Computed values

KTaO3 (space group R-3, #148) was studied in HSE, where its ΔHf equals -2.73 eV/atom. In experiments on KTaO3 (perovskite, Pm-3m), the formation enthalpy is -1408 kJ/mol, or -2.919 eV/atom (powder, calorimetry). Within TM, a neutral P-site vacancy (site 1 of 4) in InGa5P6 (space group Pmm2, #25) (24-site supercell, all Δμ = 0 relative to the elemental phases) (remark: doubtful: it includes the strain energy of another functional's geometry) is found to have a defect formation enthalpy ΔHf of 3.51 eV. A neutral Te-on-Ga antisite (site 5 of 5) in a sheet of InGa5Te3Se3 (36-atom cell) was studied in LDA (remark: doubtful), where its work function Φ equals 4.58 eV. Within GGA-PBEsol, the (100) surface of Mg2ZnS2Se (space group Cmc21) (11.9 Å film) is found to have an E_vac − E_VBM of 6.02 eV. Within LDA, Zn3CdHg2S6 (space group P1, #1) (remark: doubtful: it includes the strain energy of another functional's geometry) is found to have an enthalpy of mixing ΔH_mix from the Cmc21 end members Cd2HgS3 and Zn2HgS3 of 5.468 meV per atom. A substitutional Ni impurity at the Rh site in LiScRhSb (space group F-43m, #216) (on 1 of 8 sublattice sites) was studied in HSE (remark: doubtful: it includes the strain energy of another functional's geometry), where its substitution energy equals 2.21 eV. The (001) surface of RbTlAu2I4 (space group I222) (8.7 Å film) was studied in HISS+SOC, where its computed Eg equals 3.51 eV. Within GGA-PBEsol, the (110) surface of NdN (space group Fm-3m) (3.5 Å film) (remark: doubtful) is found to have a work function Φ of 1.68 eV.